First-principles data

When NiGa2Te4 [P-42m] is calculated with PET-OMat-S (machine-learned potential), the second-order elastic constant C44 is 15.07 GPa, the highest Γ-point phonon frequency of the simulation cell is 213.6 1/cm, the Poisson's ratio (Hill) is 0.333, the longitudinal sound velocity vl (polycrystalline) is 2.848 km s⁻¹, the polycrystalline shear wave velocity is 1.425 km s⁻¹ and the Debye temperature derived from elastic moduli is 153.7 K. We ran DFT (PBE) on GaBAsSb [Pmm2, No. 25] and found that its K0 is 73 GPa. When SnSiC2 [P-4m2, No. 115] (+1% biaxial (100) strain at constant perpendicular cell length) is calculated with WC, the computed VBM–CBM gap is 1.0 eV. When BiAuH4 [Cmmm, No. 65] (P = 1.5 GPa) is calculated with PBE+D3(BJ), the computed VBM–CBM gap is 0.0 eV. We ran r2SCAN meta-GGA on orthorhombic perovskite PbBaO3 ([100] axis strained uniaxially by +0.5%) and found that its computed minimum direct band gap is 0.307 eV. We ran DFT (PBE) on dolomite-type SrB2SnO6 and found that its mean atomic volume is 12 Å^3/atom. In experiments on it, the volume is 11.82 Å³/atom (diffraction). We ran DFT (PBE) on GaInPAs [P3m1, No. 156] (in the unit cell of InGaPSb) and found that its average nearest-neighbor distance ⟨dNN⟩ is 2.616 angstrom and its avg. NN distance at the As site (4 neighbors) is 2.665 angstrom. When Bi2ZrMg [R-3m, No. 166] ([0001] axis strained uniaxially by -0.5%) is calculated with DFT (PBE), the DOS within ~0.2 eV of EF is 0.420 states/eV per atom and the average vF is 4.941 10⁵ m/s. When Cu2GaAlO4 [P-3m1] (+3% biaxial strain in the (0001) plane) is calculated with DFT (PBE), the mean atomic volume is 11 Å^3/atom. We ran DFT (PBE) on Mo5WN6 [C2/m, No. 12] and found that its DOS within ~0.4 eV of EF is 0.483 states/eV per atom. When a sheet of MoReS4 is calculated with DFT (PBE) (remark: without LO-TO splitting), the highest phonon wavenumber at q = 0 (without LO–TO splitting) is 408 1/cm. We ran HSE06@PBE on Ta2O5 [Cm] (+1.6% uniaxial strain along [001]) and found that its computed VBM–CBM gap is 4.9 eV. Experiment gives unstrained Ta2O5 (phase not stated) a band gap of 4.0 eV (approximate).